Crystal  Symmetry  System  Functional  Remark  Result  observed
Ni2Cu4SnSb7  Pm  -  PET-OMat-S (machine-learned potential)  -  G_VRH 20.98 GPa; E_Hill 57.82 GPa; highest zone-center phonon frequency of the computed cell 200.6 cm-1; Hill-averaged Poisson ratio 0.378; aggregate compressional wave velocity V_P 3.728 km/s; transverse elastic wave velocity in the polycrystal 1.653 km/s  -
orthorhombic Hf2NTi2  Cmmm  -  r2SCAN-L  doubtful: it includes the strain energy of another functional's geometry  energy of mixing ΔE_mix (reference states: Ti4N and Hf4N, both in space group Cmmm) 6.136 meV per atom  -
cubic Ba2InO6W  Fm-3m  -  r2SCAN+D3(BJ)-ATM  -  density of states within about 0.4 eV of the Fermi energy 0.588 states/eV per atom  -
monoclinic ordered InTe0.5Se0.5  Cm  sheet, 2 layers  r2SCAN+D4  doubtful  E_vac − E_VBM 5.4 eV  -
trigonal Cd2MgS3  P3m1  Bi at the S position (Bi_S) (site 1 of 6), 1 in 18  PBEsol  -  substitution energy E_sub 3.9 eV  -
CoAuCu4Sn6  C2/m  -  SevenNet-0 (machine-learned potential)  -  bulk modulus 84 GPa  -
orthorhombic GeS2Sc3  Immm  -  PBEsol  -  calculated band gap E_g 0.0 eV  -
Mg2In9Ga  P4/mmm  -  mBEEF  -  density of states within about 0.4 eV of the Fermi energy 0.401 states/eV per atom  -
trigonal InMg2Y3  P-3m1  Cd at the In position (Cd_In), 25% Cd  SOGGA  -  density of states within about 0.4 eV of the Fermi energy 0.909 states/eV per atom  -
tetragonal Cu4Ni5  I4/mmm  -  MACE-MPA-0 (machine-learned potential)  -  volume per atom 11 Å³ per atom  -
rhombohedral O3OsTl  R-3  -  PBEsol  -  E_f -0.9 eV atom⁻¹  -
MgZnGa  C2/m  neutral Ga vacancy, 24-atom cell, from the pure elements  MACE-MPA-0 (machine-learned potential)  doubtful: a label or description may not fit the structure that was computed  formation enthalpy 0.4 eV  -
orthorhombic CdMgSSe  Pmc21  (010) facet, 21.5 Å film  PET-OMAD-S+D3(BJ) (machine-learned potential)  -  surface energy per unit area 0.6 J/m²  -
HfPtS6Sn  -  Bi at the Pt position (Bi_Pt) in a sheet, 1 in 4  HSE06  doubtful  total magnetization of the cell 1 μB  -
tetragonal AgI2Tl  I4/mcm  neutral Li interstitial (Li_i), 32-atom cell, from the pure elements  PET-OMat-S (machine-learned potential)  -  formation enthalpy -1.0 eV  -
trigonal Ag2Pt4S3Se3  P3m1  -  PBEsol  -  G_VRH 24.02 GPa; E_Hill 64.94 GPa; highest zone-center phonon frequency of the computed cell 338.9 cm-1; energy of mixing ΔE_mix (reference states: Pt2AgSe3 and Pt2AgS3, both in space group P-3m1) 7.380 meV per atom; Hill-averaged Poisson ratio 0.352; aggregate compressional wave velocity V_P 3.288 km/s  -
tetragonal CrCu8  I4/mmm  (100) facet, 7.6 Å film  HSE06  doubtful  density of states within about 0.2 eV of the Fermi energy 0.302 states/eV per atom; spin polarisation of the electronic states near the Fermi level -7.73 %  -
tetragonal La2Pt3ScSi4  P-4m2  neutral Sc-on-Pt antisite defect (Sc_Pt) (4-fold site), 30-atom cell  HSE12  -  density of states within about 0.4 eV of the Fermi energy 0.245 states/eV per atom  -
tetragonal HfO8SiSn2  I-4m2  neutral Si monovacancy (V_Si), 48-atom cell  vdW-DF-cx  -  calculated E_gap (HOMO-LUMO) 0.239 eV  -
triclinic BH3Na  P-1  (010) facet, 12.7 Å film  HSE06  -  calculated band gap E_g 4.9 eV  -
sillimanite (Al2O5Si)  -  Cr at the Al position (Cr_Al) (6-fold site), 1 in 8  B3PW91  -  calculated largest energy gap near the Fermi level 5.227 eV; calculated E_gap (HOMO-LUMO) 5.227 eV; total magnetization of the cell 3 μB; maximum spin magnetic moment on a single atom 2.848 μB  undoped Al2O5Si (Pnma): band gap 9.1 eV (single crystal, XPS valence edge plus core-level electron energy loss onset)
cubic NbSi  P213  neutral Si monovacancy (V_Si), 32-atom cell, Si-rich  r2SCAN  -  formation enthalpy 2.9 eV  -
Cd7ZnS8  Amm2  P substituting for S (site 1 of 6), 1 in 16  HSE06  -  calculated E_gap (HOMO-LUMO) 0.000 eV  -
cubic Mo3Ni  Pm-3n  -  LDA  -  density of states within about 0.4 eV of the Fermi energy 1.101 states/eV per atom  -